Calculated properties

According to HSE06+D3, C10H8 (P21/c) (at 0.5 GPa) has a volume of 9.1 Å³/atom. As measured, C10H8 (P21/c) at ambient pressure has a volume of 9.51 Å³/atom (293 K, diffraction).
At the MS-PBEl level, FeV₂S₆ (C2/m) shows a calculated band gap of 0.00 eV.
At the HSE12s level, HfTiGe₂O₈ (Imm2) (ε_biax = -0.75% in the (001) plane) shows a calculated band gap of 3.87 eV.
According to TPSS, BaPdLiGa (R3m) (remark: doubtful: it includes the strain energy of another functional's geometry) has a formation energy of -0.46 eV/atom.